Task: estimate the DFT (PBEsol) result for Ta$_{3}$CrRu$_{4}$ (space group #229).
Answer: single-crystal elastic constant C44 127.3 GPa, largest atomic spin magnetic moment 2.965 Bohr magnetons, ν (Hill average) 0.367, polycrystalline longitudinal elastic wave velocity v$_{l}$ 5.141 km/s, polycrystalline transverse sound velocity 2.359 km/s and Debye temperature (elastic) 321.4 K

Task: estimate the r2SCAN meta-GGA result for RbKTe5 (space group Cm).
Answer: softest optical mode frequency at q = 0 (negative if unstable) 46.30 cm⁻¹

Task: estimate the DFT (PBEsol) result for Hf$_{2}$CrPd (space group #225).
Answer: softest optical mode frequency at q = 0 (negative if unstable) 147.8 cm⁻¹

Q: What does HSE06 hybrid DFT give for Be2HgZnTe4 (space group P3m1)?
A: The cell parameter a is 4.208 Å, the c-axis length is 14.10 Å, the mass per unit volume is 6.100 g/cm³ and the mean NN distance is 2.541 Å.

Task: estimate the HSE06 hybrid DFT result for Pb$_{4}$CdS$_{3}$Se$_{2}$ (space group #107) (biaxially strained by +0.75% in the (110) plane).
Answer: calculated electronic band gap 0.81 eV

Q: What does HSE06 hybrid DFT give for Li$_{2}$PtO$_{3}$ (space group #12) (+1.5% strain applied along the [100] axis)?
A: The calculated electronic band gap is 3.73 eV.
Measurements on unstrained Li2PtO3 (C2/m) find a band gap of 2.3 eV (UV-visible reflectance).

Q: What does r2SCAN meta-GGA give for dolomite (CaMgC$_{2}$O$_{6}$) (+0.5% strain applied along the [0001] axis)?
A: The average volume per atom is 10.7 Å^3/atom.
Experimentally, unstrained CaMgC2O6 (R-3) has a volume of 10.67 Å³/atom (297 K, diffraction).

Task: estimate the DFT (PBEsol) result for Rb$_{5}$HBr$_{3}$F (space group #8) (remark: without LO-TO splitting).
Answer: highest optical phonon frequency at Γ 530 cm⁻¹

Task: estimate the DFT (PBEsol) result for CuTaGe (space group #139).
Answer: bulk modulus K 193 GPa

Q: What does HSE06 hybrid DFT give for tetragonal VIr (+3.6% shear deformation between [110] and [001])?
A: The softest optical mode frequency at q = 0 (negative if unstable) is 169.2 cm⁻¹.

Task: estimate the HSE06 hybrid DFT result for Mo$_{2}$RhCo (space group #47) (remark: without LO-TO splitting).
Answer: highest optical phonon frequency at Γ 255 cm⁻¹

Q: What does DD-RSH-CAM give for CaMgO2 (space group Pmmn)?
A: The calculated electronic band gap is 7.59 eV.

Q: What does WC give for Sr$_{3}$Se$_{2}$Te (space group #164)?
A: The calculated electronic band gap is 1.72 eV.

Q: What does DFT (PBEsol) give for ZnCdAs2O7 (space group Cc)?
A: The direction-averaged hole mass m$_{h}$ (harmonic mean) is 1.544 mₑ, the Hill shear modulus is 29.33 GPa, the isotropic Young's modulus in the Voigt–Reuss–Hill (VRH) scheme is 79.75 GPa, the highest Gamma-point phonon wavenumber of the calculated cell is 912.0 cm⁻¹, the ν (Hill average) is 0.359 and the polycrystalline longitudinal elastic wave velocity v$_{l}$ is 5.077 km/s.

Task: estimate the GW (G₀W₀@HSE06) result for ordered Sc$_{0.2}$Ga$_{0.4}$Al$_{0.4}$N (space group #160) (+1% biaxial strain parallel to (0001), zero out-of-plane strain).
Answer: calculated electronic band gap 4.05 eV

Q: What does vdW-DF3-opt1 give for AlSiCN (space group #156) (biaxially strained by -1.5% in the (11$\bar{2}$0) plane)?
A: The strain energy per atom is 7.155 meV atom⁻¹ and the average in-plane stress (tensile positive) is -7.193 GPa.